DFT results

At the rVV10 level, trigonal TaSi4C3Ge2 (P3m1, trigonal) (at 1 GPa) shows a length of lattice vector a of 3.053 Å, a c of 18.02 Å, a volumetric mass density of 5.416 g cm⁻³, a nearest-neighbor distance averaged over all atoms of 2.097 Å, a shortest Ta–neighbor distance in the first coordination shell of 2.123 Å and a maximum first-shell bond length around tantalum of 2.123 Å.
According to DFT (PBEsol), rhombohedral RhCo (R-3m, rhombohedral) (+2% [11-20] uniaxial strain) has a magnetization M of 1.17 μ_B/atom.
According to PBE0@PBE, monoclinic GeO2 (C2/c, monoclinic) (+1.6% biaxial (001) strain at constant perpendicular cell length) has a calculated VBM–CBM gap of 5.93 eV. When unstrained GeO2 (rutile, P42/mnm) is measured, the band gap is 4.6 eV (single crystal, spectroscopic ellipsometry).
According to SevenNet-0 (machine-learned potential), rhombohedral Li2NbBiO6 (R3, rhombohedral) (-0.8% [1-100] uniaxial strain) has an atomic volume of 12.4 Å³ per atom.
At the PET-OMat-S (machine-learned potential) level, rhombohedral In3GaAs4 (R3m, rhombohedral) (same cell size and shape as In3GaP4) shows a lowest zone-centre optic mode frequency (negative when imaginary) of 20.38 cm-1.
According to DFT (PBE), trigonal As2SbTe2S (P-3m1, trigonal) has an atomic volume of 25.3 Å³ per atom.
At the PBE+D3(BJ) level, a two-dimensional crystal of Sn3GeSSe7 (biaxially strained in plane by +2%) (remark: doubtful) shows a conduction-band effective mass of 0.35 m_e.
According to r2SCAN meta-GGA, monoclinic MoNb3O8 (Cm, monoclinic) (at 6 GPa) has a calculated VBM–CBM gap of 0.00 eV.
According to DFT (PBE), In3P2As (P3m1) (remark: doubtful: it includes the strain energy of another functional's geometry) has a heat of formation of -0.23 eV per atom.
At the DFT (PBEsol) level, t-HfO2 ((110)-plane biaxial strain: -1%) shows a direction-averaged in-plane stress σ_ip (positive for tension) of -4.873 GPa.
According to DFT (PBE), monoclinic Ta2TiVC4 (P2/m, monoclinic) ((001)-plane biaxial strain: +1%) has an atomic volume of 10.5 Å³ per atom.
At the SCAN level, bcc Fe shows an electronic density of states near the Fermi level (within about 0.2 eV) of 0.915 states/eV per atom, an average electron speed at the Fermi level of 3.933 10⁵ m/s, a degree of spin polarisation around E_F of -45.70 % and a largest single-site spin moment (m_max) of 2.615 μ_B. As measured, it has an ordered moment of 2.22 μB (bcc, for Fe, polarised neutron diffraction).
According to HSE06@PBE, monoclinic InZnSiN3 (Cc, monoclinic) (+2.4% biaxial (001) strain at constant perpendicular cell length) has a calculated direct band gap of 2.953 eV.
According to DFT-LDA, a two-dimensional crystal of Mo2S3Se (biaxially strained in plane by -1%) (remark: doubtful) has a CBM depth below vacuum of 4.01 eV.
According to SCAN, Mg3ZnO4 (Pm-3m) (+1.6% biaxial strain in the (001) plane) has an energy difference ΔE with respect to the unstrained lattice of 4.532 meV/atom and a direction-averaged in-plane stress σ_ip (positive for tension) of 5.179 GPa.
At the DFT (PBE) level, rhombohedral Pt3Pb2TeS (R3m, rhombohedral) (-1.5% strain along [0001], no Poisson relaxation) (remark: doubtful) shows an electronic density of states near the Fermi level (within about 0.2 eV) of 0.272 states/eV per atom.
According to MACE-MPA-0 (machine-learned potential), monteponite (CdO) has a bulk modulus of 123 GPa. Experiment gives it a bulk modulus of 148 GPa (halite, static compression).
According to DFT-LDA, orthorhombic MoO3 (Cmcm, orthorhombic) (remark: doubtful: it includes the strain energy of another functional's geometry) has a heat of formation of -2.23 eV per atom. Experimentally, MoO3 (Pnma) has a formation enthalpy of -745.3 kJ/mol (298 K, Kubaschewski thermochemical tables).
According to PET-MAD-S 1.6 (machine-learned potential), orthorhombic HfP2S6 (Fdd2, orthorhombic) has a heat of formation of -0.84 eV per atom.
According to optB88-vdW, orthorhombic Y2Mg3Zn5 (Amm2, orthorhombic) has a calculated VBM–CBM gap of 0.00 eV.
At the PBE+D3 level, hexagonal Ge3Si3N8 (P-6, hexagonal) ((0001)-plane biaxial strain: +3%) (remark: doubtful) shows a hole effective mass (harmonic mean over directions) of 2.186 m_e.
At the HSEsol level, trigonal HfSnPtSe6 (P3m1, trigonal) (+1% [1-100] uniaxial strain) (remark: doubtful: the step to a band edge, which was taken from another method's bands, may not hold here) shows a calculated VBM–CBM gap of 0.20 eV.
According to PET-OMAD-S+D3(BJ) (machine-learned potential), orthorhombic Cd4SeTe3 (Pmm2, orthorhombic) has a bulk modulus of 48 GPa.
At the r2SCAN+rVV10 level, orthorhombic CrSBr (Pmmn, orthorhombic) (at 6 GPa) shows an atomic volume of 19.3 Å³ per atom.